Simulation summary

1. WGe2 (space group I4/mmm), (100) surface, 5.0 Å film: r2SCAN+rVV10 (remark: doubtful) density of states N(E) averaged over approximately EF ± 0.2 eV 0.488 states/eV per atom
2. tetragonal Pb₄Zr₂TiSnO₁₂ (space group I4mm): MACE-MPA-0+D3(BJ) (machine-learned potential) heat of formation -2.34 eV atom⁻¹
3. cubic Si₇C (space group P-43m): GFN1-xTB (tight binding) bulk modulus B0 106 GPa
4. IrCo2Ni (space group Pmmm), (110) surface, 6.3 Å film: r2SCAN (remark: not the ground state) computed band-gap energy 0.00 eV
5. rhombohedral Li₃Al₂ (space group R-3m), Cd on the Al site, in-plane biaxial strain of +1%, (0001) orientation (pseudocubic {111}), 1-in-14 substitution: SevenNet-0 (machine-learned potential) substitution energy -0.02 eV
6. lead iodide, Bi on the Pb site in a sheet, 1 out of 12: LDA (remark: doubtful) M_tot per cell 0.500 Bohr magnetons, maximum spin magnetic moment on a single atom 0.109 Bohr magnetons
7. rhombohedral Pb₅S₂Se₂Te (space group R-3m), (11-20) surface, film 4.3 angstroms in thickness: PBE electron affinity 3.22 eV
8. HfZrO4 (space group I-4m2), (100) surface, 8.0 Å film: PBE average nearest-neighbor distance ⟨dNN⟩ 2.005 Å, slab thickness between the outermost nuclei 6.312 Å, closest atom–atom distance 1.939 Å
9. rhombohedral cadmium tin arsenide (space group R-3m), (11-20) surface, film 8.0 angstroms in thickness: LDA density of states N(E) averaged over approximately EF ± 0.2 eV 0.432 states/eV per atom
10. orthorhombic potassium monofluorophosphate (space group Pnma), neutral K monovacancy (7-fold site), 28-atom host supercell: r2SCAN (remark: doubtful) M_tot per cell 0.999 Bohr magnetons
11. β-molybdenum digermanide, neutral C at an interstitial site, 27-site supercell, μ_Ge at the Ge-rich limit: SevenNet-l3i5 (machine-learned potential) formation energy 2.77 eV
12. Ti₂HgSn, (110) surface slab, approximately 7 Å in thickness, {101}-oriented in the parent tetragonal frame, zinc in place of the outermost mercury: PBEsol work function φ 4.23 eV
13. monoclinic KLaPdO₃ (space group C2/m): PBE lattice constant a 13.50 Å, cell parameter along the b axis 4.002 Å, cell parameter along the c axis 7.626 Å, density 5.557 g/cm^3, average nearest-neighbor distance ⟨dNN⟩ 2.216 Å, β (conventional cell) 105.4 °
14. NbMo2 (space group Fmmm), (010) surface, 4.5 Å film: PBE work function φ 4.13 eV
15. SnGe4C (space group P3m1), (11-20) surface, 3.9 Å film: PBE IP 4.51 eV
16. rhombohedral ruthenium aluminide (space group R-3m), neutral Ru-on-Al antisite, +1% biaxial (111) strain, 32-atom supercell, Ru-rich conditions: revPBE (remark: doubtful: it includes the strain energy of another functional's geometry) formation energy 1.10 eV
17. Cd2HgCl6 (space group C2/m): HSE06@PBE computed band-gap energy 3.82 eV
18. tetragonal Ca₂Au₂Pb (space group P4/mbm), (100) surface, film 11.7 angstroms in thickness: LDA (remark: doubtful) density of states N(E) averaged over approximately EF ± 0.2 eV 0.492 states/eV per atom
19. trigonal silver subfluoride (space group P-3m1), (11-20) surface, film 5.8 angstroms in thickness: LDA surface energy per unit area 1.02 J m-2
20. trigonal cobalt ditelluride (space group P-3m1), 2D slab, 1-layer slab: LDA (remark: doubtful: it includes the strain energy of another functional's geometry) heat of formation -0.11 eV atom⁻¹
21. trigonal HfSiC₂ (space group P3m1): HSE06@PBE computed band-gap energy 1.60 eV
22. paratellurite (tellurium dioxide), (001) surface, film 7.4 angstroms in thickness: HSE06 computed Eg^dir 4.628 eV [experiment: bulk TeO2 (alpha-TeO2 (paratellurite), P41212): smallest direct gap 3.79 eV (powder, diffuse reflectance spectroscopy)]
23. β-tin silicon, (001) surface, film 7.9 angstroms in thickness: LDA surface energy per unit area 1.13 J m-2 [experiment: Si (Fd-3m): surface energy 1.24 J/m²]
24. Zn₃Pb₂SiCl₁₈, 2D slab: rSCAN electron affinity 6.29 eV